Computed values

Ba2YTaO6 in I4/m | DFT-r2SCAN | volume 15.1 Å³/atom
Ca3AlAs3 in Pnma | DFT-r2SCAN | volume 24.6 Å³/atom
YFe4Si2 in Pnnm | DFT-r2SCAN | volume 14.2 Å³/atom
Al2Hf5N3 in R-3m | DFT-r2SCAN | volume 14.8 Å³/atom
LuFe4Ge2 in Pnnm | DFT-r2SCAN | volume 14.6 Å³/atom
FeAlSi in I4mm | DFT-r2SCAN | volume 12.1 Å³/atom
MnGa2 in P4/mmm | DFT-r2SCAN | volume 16.3 Å³/atom
AgCuGa2Se4 in I-4 | DFT-r2SCAN | volume 23.3 Å³/atom
Zn8TeSe7 in P-4m2 | DFT-r2SCAN | volume 23.4 Å³/atom
Zn4BeS5 in I-4m2 | DFT-r2SCAN | volume 18.5 Å³/atom
Hf3TiN4 in R-3m | DFT-r2SCAN | volume 11.1 Å³/atom
SrMg5Si2 in Immm | DFT-r2SCAN | volume 22.9 Å³/atom
Ba3Y4O9 in R32 | DFT-r2SCAN | volume 17.1 Å³/atom
HfZr2N in C2221 | DFT-r2SCAN | volume 18.0 Å³/atom
Fe3Ge in Fm-3m | DFT-r2SCAN | volume 11.9 Å³/atom; vs experiment: Fe3Ge (P63/mmc): volume 12.21 Å³/atom (diffraction)
La2NiGaSi2 in Imm2 | DFT-r2SCAN | volume 21.5 Å³/atom
CaAuIn in Pnma | DFT-r2SCAN | volume 23.9 Å³/atom; vs experiment: volume 23.72 Å³/atom (diffraction)
YMgGa in P-62m | DFT-r2SCAN | volume 22.5 Å³/atom; vs experiment: volume 22.47 Å³/atom (293 K, diffraction)
312 MAX phase Ti3SnC2 | DFT-r2SCAN | volume 13.3 Å³/atom
Ta6Co16Si7 G phase | DFT-r2SCAN | volume 11.9 Å³/atom
rock-salt HfC in Fm-3m | DFT-r2SCAN | volume 12.5 Å³/atom
Mg2ZnAs2 in P3m1 | DFT-r2SCAN | volume 20.0 Å³/atom
SrPd2Bi2 in P21/m | r2SCAN+rVV10 | volume 25.1 Å³/atom
BaZr(BO3)2 in R-3 | DFT-r2SCAN | volume 13.2 Å³/atom; vs experiment: BaZr(BO3)2 (R3c): volume 13.07 Å³/atom (diffraction)
Ti3O in P312 | DFT-r2SCAN | volume 13.5 Å³/atom; vs experiment: Ti3O (P-31c): volume 13.72 Å³/atom (diffraction)
LaRuSi in P4/nmm | DFT-r2SCAN | volume 21.6 Å³/atom; vs experiment: volume 20.92 Å³/atom (diffraction)
CaGa2Sb2O7 in R32 | DFT-r2SCAN | volume 15.9 Å³/atom
ThSiTe in I4/mmm | r2SCAN+rVV10 | volume 26.6 Å³/atom
Zr3SiO8 in I-42m | DFT-r2SCAN | volume 10.7 Å³/atom
FeB-type TiSi | DFT-r2SCAN | volume 14.7 Å³/atom
CuGePSe in Pca21 | DFT-r2SCAN | volume 20.3 Å³/atom
Mg2B in P-3m1 | DFT-r2SCAN | volume 15.8 Å³/atom